DFT results

With MVS, we obtain for Ga replacing Zn (site 3 of 3) in Hg2S5Zn3 in Cm (1 in every 9 substituted) a theoretical widest gap near the Fermi level of 1.753 eV and a theoretical gap between filled and empty levels of 0.000 eV.
Calculations on Si substituting for Sn in cubic BaSnO3 in Pm-3m (25% Si) with HSE06 hybrid DFT yield a theoretical widest gap near the Fermi level of 2.349 eV and a theoretical gap between filled and empty levels of 2.349 eV. In experiments on undoped BaSnO3 (perovskite, Pm-3m), the band gap is 3.1 eV.
With HISS+SOC, we obtain for Bi replacing As in silver tetrathioarsenate in Pmn21 (dopant: Bi, 25%) a theoretical widest gap near the Fermi level of 1.466 eV and a theoretical gap between filled and empty levels of 1.466 eV.
Calculations on GeS3Se5Sn3 in Pm with DD-r2SCANH yield a theoretical widest gap near the Fermi level of 1.220 eV and a theoretical gap between filled and empty levels of 1.220 eV.
With HSE06+D3(BJ), we obtain for neutral Se on the Te site (next to 1 Ga and 2 In) in Ga7InSe6Te2 in P1 (32-atom supercell) a theoretical widest gap near the Fermi level of 1.035 eV and a theoretical gap between filled and empty levels of 1.035 eV.
Calculations on AgCr3O8 in P-1 with r2SCANh yield a theoretical widest gap near the Fermi level of 1.906 eV, a theoretical gap between filled and empty levels of 1.906 eV and a largest spin moment on one atom of 2.496 μB.
With HSE06 hybrid DFT, we obtain for P replacing Se (site 2 of 3) in S2Se3Zn5 in Cm (1 in every 9 substituted) a theoretical widest gap near the Fermi level of 2.361 eV and a theoretical gap between filled and empty levels of 0.000 eV. As measured, ZnS0.4Se0.6 (alloy, F-43m) has a band gap of 2.83 eV (film, optical transmittance).
With DD-r2SCANH, we obtain for TlGeI3 in Pnma a theoretical widest gap near the Fermi level of 2.804 eV and a theoretical gap between filled and empty levels of 2.804 eV.
With HISS+SOC, we obtain for In replacing Ga (site 5 of 7) in As3Ga7P3Sb in R3m (1 in every 21 substituted) a theoretical widest gap near the Fermi level of 0.675 eV and a theoretical gap between filled and empty levels of 0.675 eV.
With B3PW91, we obtain for Sn replacing Bi in BiCrS3 in P-1 (1 in every 6 substituted) (remark: doubtful) a theoretical widest gap near the Fermi level of 0.596 eV and a theoretical gap between filled and empty levels of 0.596 eV.
With DFT-LDA, we obtain for a neutral As-on-P antisite (next to 4 Al) in InAl7P2As6 in Pm (32-atom cell) a theoretical widest gap near the Fermi level of 1.301 eV and a theoretical gap between filled and empty levels of 1.301 eV.
With rev-vdW-DF2, we obtain for neutral Al on the Ga site (site 1 of 2) in Al3As7Ga4 in P1 (42-atom supercell) a theoretical widest gap near the Fermi level of 1.115 eV and a theoretical gap between filled and empty levels of 1.115 eV.
With MVS, we obtain for Nb substituting for Si in Ag2ZnSiO4 in Pc (1 in 4) a theoretical widest gap near the Fermi level of 1.104 eV and a theoretical gap between filled and empty levels of 0.000 eV.
Calculations on Ba4O9Ta2 in P63/m with evGW0@r2SCAN yield a theoretical widest gap near the Fermi level of 5.682 eV and a theoretical gap between filled and empty levels of 5.682 eV.
With HSE06 hybrid DFT, we obtain for CsH5O8P2 in P-1 a theoretical widest gap near the Fermi level of 7.539 eV and a theoretical gap between filled and empty levels of 7.539 eV.
With HSE06 hybrid DFT, we obtain for P substituting for Ge (site 4 of 8) in Ge11Si in C2 (1 in 33) a theoretical widest gap near the Fermi level of 0.494 eV and a theoretical gap between filled and empty levels of 0.000 eV.
Calculations on P replacing N in pyrite-type GeN2 (1 in every 16 substituted) with GW (G0W0 from r2SCAN) yield a theoretical widest gap near the Fermi level of 2.849 eV and a theoretical gap between filled and empty levels of 2.849 eV.
With DFT-LDA, we obtain for Sr2CdTeO6 in C2/m a theoretical widest gap near the Fermi level of 1.791 eV and a theoretical gap between filled and empty levels of 1.791 eV. In the lab, Sr2CdTeO6 (P21/c) shows a band gap of 3.8 eV (powder, diffuse reflectance).
With r2SCAN meta-GGA, we obtain for Si substituting for Ga (site 1 of 2) in InGa2As3 in C2221 (1 in 8) a theoretical widest gap near the Fermi level of 0.400 eV and a theoretical gap between filled and empty levels of 0.000 eV.
Calculations on neutral S on the Mo site (next to 1 S, 1 Se and 4 Te) in Mo2SSeTe2 in Pm (36-atom supercell) with DSH (remark: doubtful) yield a theoretical widest gap near the Fermi level of 0.366 eV.
With HSE06 hybrid DFT, we obtain for Er replacing Mo in scheelite-type barium molybdate(VI) in I41/a (1 in every 4 substituted) (remark: doubtful) a theoretical widest gap near the Fermi level of 2.191 eV. Measurements on undoped BaMoO4 (scheelite, I41/a) find an optical gap of 4.3 eV (powder, solid-state synthesis at 900 C, crystallite size 154 nm, UV-Vis absorption).
Calculations on a neutral vacant Ti site in Ba3O9Ti2Zr in P-3m1 (30-atom supercell) with revM06 (remark: doubtful: the run may have ended in a false, metastable or unconverged electronic or spin state) yield a theoretical widest gap near the Fermi level of 2.026 eV and a theoretical gap between filled and empty levels of 0.000 eV.
With HSE06 hybrid DFT, we obtain for ramsdellite titanium(IV) oxide in Pnma a theoretical widest gap near the Fermi level of 4.135 eV and a theoretical gap between filled and empty levels of 4.135 eV. When TiO2 (phase not stated) is measured, the band gap is 3.03 eV (0 K, direct).
Calculations on Cu replacing Zn (site 3 of 4) in Cd3O7Zn4 in Cm (1 in every 12 substituted) with r2SCANh (remark: doubtful) yield a theoretical widest gap near the Fermi level of 0.786 eV and a theoretical gap between filled and empty levels of 0.786 eV.